{"compound": "MgV₂O₆", "space_group": "C2/m", "method": "r²SCAN", "remark": "doubtful: this method may have relaxed the cell to another structure than the given one; without LO-TO splitting", "highest-frequency Γ mode without LO–TO splitting [cm^-1]": 1015, "experiment": "highest zone-centre phonon 925 cm⁻¹ (powder, Raman)"}
{"compound": "LaHTe₂", "space_group": "P2₁/m", "method": "GGA-PBEsol", "frequency of the lowest Γ-point optical mode (negative values denote imaginary frequencies) [cm^-1]": -53.77}
{"compound": "AgCu₂Sn₄", "space_group": "R-3m", "method": "rMGGAC", "calculated energy gap [eV]": 0.00}
{"compound": "BaZrV₂O₈", "space_group": "P-3m1", "method": "r²SCAN", "remark": "without LO-TO splitting", "highest-frequency Γ mode without LO–TO splitting [cm^-1]": 981}
{"compound": "Si₆C₃SnGe₂", "space_group": "Fmm2", "method": "rSCAN", "remark": "doubtful: it includes the strain energy of another functional's geometry", "formation energy per atom [eV per atom]": 0.37}
{"compound": "CrB4", "space_group": "Immm", "system": "-0.8% biaxial strain in the (001) plane", "method": "GGA-PBEsol", "remark": "without LO-TO splitting", "highest-frequency Γ mode without LO–TO splitting [cm^-1]": 970}
{"compound": "CaZrSn2O7", "space_group": "C2", "system": "on the lattice of CaZrTi2O7", "method": "GGA-PBEsol", "frequency of the lowest Γ-point optical mode (negative values denote imaginary frequencies) [cm^-1]": -67.44, "average high-frequency dielectric constant": 3.943, "long-wavelength refractive index n_∞ averaged over polarisation directions": 1.986}
{"compound": "LaFeSb2", "space_group": "P4/nmm", "method": "GGA-PBEsol", "remark": "not the ground state; doubtful", "frequency of the lowest Γ-point optical mode (negative values denote imaginary frequencies) [cm^-1]": 63.68}
{"compound": "ZrNb₂CN₂", "space_group": "Imm2", "method": "r²SCAN", "formation energy per atom [eV per atom]": -1.25}
{"compound": "Al₅Ge₃", "space_group": "P1", "system": "lattice fixed to that of Si₅Ge₃", "method": "HSE", "mean density of states in a window of roughly ±0.2 eV centred on E_F [states/eV per atom]": 0.403}
{"compound": "LiYPdSi", "space_group": "F-43m", "method": "LDA", "formation energy per atom [eV per atom]": -0.77}
{"compound": "RbZnAs", "space_group": "P63/mmc", "method": "GAM", "K_0 [GPa]": 25}
{"compound": "TiGeO₄", "space_group": "I-4m2", "method": "PBEsol+U", "V/N [Å^3/atom]": 11.1}
{"compound": "RbMg4Bi3", "space_group": "P4/mmm", "method": "GGA-PBEsol", "remark": "doubtful: two programs disagree under PBEsol", "CBM effective mass [m0]": 0.05}
{"compound": "ordered In₀.₁₂₅Ga₀.₈₇₅Se₀.₇₅S₀.₂₅", "space_group": "P3m1", "system": "uniaxial [11-20] strain of +1%", "method": "rVV10", "V/N [Å^3/atom]": 25.5}
{"compound": "ordered In₀.₂₅Ga₀.₇₅P₀.₇₅As₀.₂₅", "space_group": "Amm2", "method": "AM05", "V/N [Å^3/atom]": 22.5}
{"compound": "Sr₄Sb₂O", "space_group": "I4mm", "method": "GGA-PBEsol", "remark": "without LO-TO splitting", "highest-frequency Γ mode without LO–TO splitting [cm^-1]": 293}
{"compound": "Nb₄GeC₂Sb", "space_group": "P-6m2", "method": "PET-OMAD-S (machine-learned potential)", "formation energy per atom [eV per atom]": -0.56}
{"compound": "TiPd", "space_group": "Pmma", "system": "lattice fixed to that of TiAg", "method": "GGA-PBEsol", "remark": "without LO-TO splitting", "highest-frequency Γ mode without LO–TO splitting [cm^-1]": 203}
{"compound": "Cu₂ZnSnS₂Te₂", "space_group": "Fmm2", "method": "GGA-PBEsol", "formation energy per atom [eV per atom]": -0.28}
{"compound": "CdHgZn2Se4", "space_group": "P-42m", "system": "+1.5% shear strain between [110] and [001]", "method": "Stillinger-Weber (force field)", "ΔE vs. the undeformed cell [meV atom⁻¹]": 0.478, "shear stress component [GPa]": 0.406}
{"compound": "AgZnVS₂O₂", "space_group": "C2", "method": "BLYP", "calculated energy gap [eV]": 1.13}
{"compound": "ordered Mg₀.₅Zn₀.₅Zr", "space_group": "P4/mmm", "method": "SG4", "remark": "doubtful", "average Fermi velocity [10⁵ m/s]": 3.564}
{"compound": "Zr₂SnPtS₈", "space_group": "P3m1", "method": "HSE", "calculated min. direct gap [eV]": 2.042}
{"compound": "AlIn₂BNP₃", "space_group": "Cm", "method": "r²SCAN", "highest Gamma-point phonon wavenumber of the calculated cell [cm^-1]": 834.8, "mixing energy relative to Al₃BNP₃ and In₃BNP₃ in the Cm structure [meV atom⁻¹]": -44.51}
{"compound": "Rb₂TiBr₆", "space_group": "I4/m", "method": "r²SCAN", "formation energy per atom [eV per atom]": -1.83, "experiment": "Rb2TiBr6 (Fm-3m): formation enthalpy -1517 kJ/mol"}
{"compound": "CoPt7", "space_group": "Fm-3m", "method": "EAM (force field)", "K_0 [GPa]": 290}
{"compound": "CrSn₄", "space_group": "Im-3m", "method": "GAM", "V/N [Å^3/atom]": 27.9}
{"compound": "Na2La2SSe3", "space_group": "P3m1", "method": "evGW0@r²SCAN", "calculated energy gap [eV]": 3.32}
{"compound": "GaAl2P2Sb", "space_group": "I-4m2", "method": "PET-OMat-S (machine-learned potential)", "V/N [Å^3/atom]": 23.7}
{"compound": "EuGe2-type BaSi₂", "system": "pressurized to 2 GPa", "method": "MS2", "remark": "doubtful", "average Fermi velocity [10⁵ m/s]": 5.750}
{"compound": "Ti₄CN", "space_group": "I-4m2", "method": "r²SCAN", "ρ_0λ along c [10⁻¹⁶ Ω m²]": 15.97}